At the mBJ level, Ca₂Cu₂Cr₂TeS₅ (Pm, no. 6) shows a largest local spin magnetic moment μ_spin of 2.803 μ_B.

According to DFT (r2SCAN), GdNbO₄ (I4₁/a, no. 88) (+2.4% equibiaxial strain in (001)) has a largest local spin magnetic moment μ_spin of 6.752 μ_B.

According to TPSSh, Sc₂MnTeO₈ (Cmmm, no. 65) (opposite spins on successive (110) layers) has a largest local spin magnetic moment μ_spin of 2.855 μ_B and a median photon energy of the optical transitions of 7.388 eV.

According to PBEsol+SOC, MnFe4Al3 (P4/mmm) has a largest local spin magnetic moment μ_spin of 1.774 μ_B and a max. abs. orbital moment on a single atom of 0.016 μ_B.

According to BEEF-vdW, CrPd₆Zn (P4/mmm, no. 123) (↑↑ spin arrangement) has a largest local spin magnetic moment μ_spin of 2.560 μ_B.

At the hybrid DFT (HSE06) level, tetragonal SrRuO₃ (I4/mcm, no. 140) (pressure: 1.5 GPa) shows a largest local spin magnetic moment μ_spin of 1.438 μ_B. Experiment gives SrRuO3 (perovskite, Pnma) at ambient pressure an ordered moment of 1.4 μB (for Ru, neutron diffraction).

According to DFT-PBEsol, CdMoF6 (R-3) (-0.8% biaxial strain in the (0001) plane) has a largest local spin magnetic moment μ_spin of 1.225 μ_B.

At the DFT-PBEsol level, Y₅Mo₂O₁₂ (C2/m, no. 12) (+1.5% uniaxial deformation along [100]) shows a largest local spin magnetic moment μ_spin of 0.313 μ_B, an E(ε) − E(0) of 1.909 meV/atom and a uniaxial tensile stress (negative in compression) of 3.381 GPa.

According to hybrid DFT (HSE06), PrVOSe2 (C2/m) (-1% biaxial strain in the (001) plane) has a largest local spin magnetic moment μ_spin of 1.914 μ_B.

At the TASK level, CuMoO₄ (C2/c, no. 15) shows a largest local spin magnetic moment μ_spin of 0.649 μ_B.

According to HSE12s, Cu₂Cr₃SbSe₈ (R3̄m, no. 166) (UUD spin structure) has a largest local spin magnetic moment μ_spin of 3.108 μ_B.

According to hybrid DFT (HSE06), TlCoCl₃ (P6₃/mmc, no. 194) (AFM ↑↓↑↓) has a largest local spin magnetic moment μ_spin of 2.618 μ_B.

According to DFT-PBEsol, La₃CeCu₂O₈ (Amm2, no. 38) (pressure: 2 GPa) has a largest local spin magnetic moment μ_spin of 0.053 μ_B.

At the r²SCAN0 level, H4MnAs3NS6 (R3) (+0.75% biaxial strain in the (0001) plane) shows a largest local spin magnetic moment μ_spin of 4.606 μ_B.

At the mBJ level, γ-Ni₂SiO₄ (pressure: 10 GPa) shows a largest local spin magnetic moment μ_spin of 1.769 μ_B. In experiments on Ni2SiO4 (Pnma) at ambient pressure, the ordered moment is 2.03 μB (for Ni, 2 K, neutron powder diffraction).

According to hybrid DFT (HSE06), Cr2TiNbN4 (P2/m) (spins up-up-down) has a largest local spin magnetic moment μ_spin of 2.599 μ_B.

According to optB86b-vdW, Np₂Te₅ (P4₂/nmc, no. 137) (+1.5% uniaxial deformation along [110]) (remark: doubtful: the k-mesh, or the interpolation on it, may be too coarse) has a largest local spin magnetic moment μ_spin of 3.532 μ_B.

According to DFT (r2SCAN), Tl₂VI₅Br (I4mm, no. 107) (cell parameters taken from Cs₂VI₅Br) has a largest local spin magnetic moment μ_spin of 1.261 μ_B.

According to MS0, post-perovskite Mn₂O₃ (Cmcm, no. 63) has a largest local spin magnetic moment μ_spin of 4.462 μ_B. As measured, Mn2O3 (Pbca) has an ordered moment of 3.3 μB (for Mn, 2 K, neutron powder diffraction).

At the MS-B86bl level, Rb2LiMnH6 (P-3m1) shows a largest local spin magnetic moment μ_spin of 2.007 μ_B.

According to hybrid DFT (HSE06), HfWVTe₆ (P3m1, no. 156) has a largest local spin magnetic moment μ_spin of 1.708 μ_B.

At the PBEsol+U level, TlCrIO₆ (C2, no. 5) (↑↑ spin arrangement) shows a largest local spin magnetic moment μ_spin of 1.748 μ_B.

At the optB88-vdW level, PbFeC₂O₆ (R3̄m, no. 166) shows a largest local spin magnetic moment μ_spin of 3.546 μ_B.

According to hybrid DFT (HSE06), CuCrTe2 (R-3m) has a largest local spin magnetic moment μ_spin of 3.388 μ_B.

At the SOGGA11 level, hexagonal Gd₂O₃ (P3̄m1, no. 164) (+0.5% equibiaxial strain in (101̄0)) shows a largest local spin magnetic moment μ_spin of 6.780 μ_B, an E(ε) − E(0) of 0.055 meV/atom and a ⟨σ_∥⟩ (tension positive) of 0.361 GPa.

At the vdW-DF-cx level, CsK2RhO2 (I4/mmm) (+3% biaxial strain in the (001) plane, other dimensions held) shows a largest local spin magnetic moment μ_spin of 1.274 μ_B.

According to hybrid DFT (HSE06), CrAsSe (Pca21) (spins up-down-up-down) has a largest local spin magnetic moment μ_spin of 3.121 μ_B and a ΔE relative to the FM-initialised state of 95.23 meV per Cr atom.

According to DFT (r2SCAN), Ca₂CuF₈ (C2/m, no. 12) (+1% equibiaxial strain in (010)) has a largest local spin magnetic moment μ_spin of 0.594 μ_B, an E(ε) − E(0) of 1.022 meV/atom and a ⟨σ_∥⟩ (tension positive) of 1.806 GPa.

According to TPSSh, MnGe2O5 (P-1) (remark: not the ground state) has a largest local spin magnetic moment μ_spin of 4.578 μ_B.

According to AK13, Ag₂CoSnS₄ (I4̄, no. 82) has a largest local spin magnetic moment μ_spin of 2.417 μ_B.

At the PBEsol+U level, MgMnW₂O₈ (P2, no. 3) (↑↑ spin arrangement) (remark: doubtful: the cell isn't fully relaxed) shows a largest local spin magnetic moment μ_spin of 4.587 μ_B.

According to MS2, CuFeO₂ (C2/m, no. 12) has a largest local spin magnetic moment μ_spin of 0.926 μ_B. As measured, it has an ordered moment of 4.17 μB (for Fe, 4 K, neutron powder diffraction).